{"formula": "NbVPt8", "sg": "Cmmm", "xc": "DFT-LDA", "computed E_gap [eV]": 0.00}
{"formula": "Mg4CoPt3Sb4", "sg": "P-43m", "xc": "r²SCAN-L", "average DOS within approximately ±0.4 eV of the Fermi level [states/eV per atom]": 0.508, "MgCoSb–MgPtSb mixing energy (F-43m endmembers as reference) [meV/atom]": -13.89}
{"formula": "Mg2CdZnO4", "sg": "Cm", "xc": "DFT-LDA", "computed E_gap [eV]": 1.24}
{"formula": "YZrIn4", "sg": "F-43m", "xc": "rSCAN", "average DOS within approximately ±0.2 eV of the Fermi level [states/eV per atom]": 0.492}
{"formula": "KClF2", "sg": "R-3m", "xc": "r2SCAN meta-GGA", "remark": "doubtful", "harmonic mean of the directional hole effective masses [m_e]": 3.376}
{"formula": "hexagonal InGaO3", "case": "+0.75% [0001]/[11-20] shear strain", "xc": "HSE12", "computed E_gap [eV]": 3.80, "experimental value": "unstrained InGaO3 (β-Ga2O3 type, C2/m): band gap 3.3 eV (approximate)"}
{"formula": "MgGaAlO4", "sg": "R3m", "case": "in the unit cell of MgInAlO4", "xc": "DD-PBE0", "computed minimum direct energy gap [eV]": 4.730}
{"formula": "ZnTl2SnAs4", "sg": "I-42m", "case": "in the unit cell of ZnTl2SnP4", "xc": "r2SCAN meta-GGA", "mean nearest-neighbour (NN) spacing [angstrom]": 2.458, "average of the 4 shortest interatomic distances from the As site [angstrom]": 2.534}
{"formula": "Pd8TeS", "sg": "P-4", "xc": "HSE06 hybrid DFT", "E_form [eV/atom]": -0.37}
{"formula": "LiAgGeO3", "sg": "P212121", "xc": "r2SCAN meta-GGA", "computed E_gap [eV]": 1.41}
{"formula": "TaH (tantalum monohydride)", "sg": "Cccm", "xc": "r2SCAN meta-GGA", "remark": "without LO-TO splitting", "highest-frequency Γ mode without LO–TO splitting [cm^-1]": 1503}
{"formula": "LuTaO4", "sg": "P2/c", "case": "on the lattice of GaTaO4", "xc": "HSE06 hybrid DFT", "computed minimum direct energy gap [eV]": 5.819}
{"formula": "K2AgSb", "sg": "Cmcm", "xc": "r²SCAN+D4", "computed E_gap [eV]": 1.43}
{"formula": "Hf2ZrCN2", "sg": "P3m1", "case": "under uniaxial strain of -1.5% in the [11-20] direction", "xc": "HSE12s", "computed E_gap [eV]": 0.00}
{"formula": "CsRb2KF4", "sg": "Imm2", "xc": "PET-MAD-S 1.6 (machine-learned potential)", "min. optical phonon freq. at Γ (imag. as negative) [cm^-1]": -62.21}
{"formula": "In3GaAl2As6", "sg": "P-4m2", "xc": "r2SCAN meta-GGA", "atomic volume [Å^3/atom]": 25.5}
{"formula": "La2PdCu", "sg": "P4/mmm", "xc": "MACE-MPA-0 (machine-learned potential)", "elastic stiffness constant C44 [GPa]": 13.31, "νH": 0.365, "longitudinal acoustic velocity (polycrystalline average) [km/s]": 3.130, "transverse acoustic velocity vT in polycrystalline form [km/s]": 1.442, "Debye temperature (elastic) [K]": 166.0}
{"formula": "Al3As2Sb", "sg": "Imm2", "case": "+4.5% biaxial strain in the (010) plane", "xc": "r2SCAN meta-GGA", "min. optical phonon freq. at Γ (imag. as negative) [cm^-1]": 84.61, "lattice thermal conductivity (κxx + κyy + κzz)/3 at 300 K [W m-1 K-1]": 34.94, "lattice thermal conductivity (κxx + κyy + κzz)/3 at 300 K with one isotope per element [W m-1 K-1]": 35.79}
{"formula": "Ga2BP3", "sg": "I-4m2", "xc": "DFT (PBEsol)", "min. optical phonon freq. at Γ (imag. as negative) [cm^-1]": 94.23}
{"formula": "HfIrAuIn", "sg": "F-43m", "xc": "DFT-LDA", "average DOS within approximately ±0.2 eV of the Fermi level [states/eV per atom]": 0.562, "⟨vF⟩ [10⁵ m/s]": 5.393}
{"formula": "B5N2PAs2", "sg": "R3m", "xc": "HSE06 hybrid DFT", "remark": "doubtful", "computed E_gap [eV]": 0.49}
{"formula": "CoSn", "sg": "Cmcm", "xc": "CHGNet 0.3.0 (machine-learned potential)", "remark": "doubtful: it relaxed to a cell whose proportions differ from the given one's by over 8%", "atomic volume [Å^3/atom]": 16.9}
{"formula": "Ga2Se2Te", "sg": "I41md", "case": "+3% biaxial strain in the (100) plane", "xc": "BLYP", "atomic volume [Å^3/atom]": 35.0, "experimental value": "unstrained Ga2Se2Te (I41md): volume 28.26 Å³/atom (diffraction)"}
{"formula": "NaAuGeSe2", "sg": "P2/c", "xc": "DFT (PBEsol)", "computed minimum direct energy gap [eV]": 1.567}